{"compound": "Zn3ScN3", "space_group": "P63/mmc", "method": "r2SCAN meta-GGA", "electronic permittivity by r2SCAN": 7.70}
{"compound": "LaTaO4", "space_group": "P21", "measured": "LaTaO4 (monoclinic P21/c): electronic permittivity 4.63 (ceramic, 300 K, infrared reflectivity fit)", "method": "r2SCAN meta-GGA", "electronic permittivity by r2SCAN": 4.71}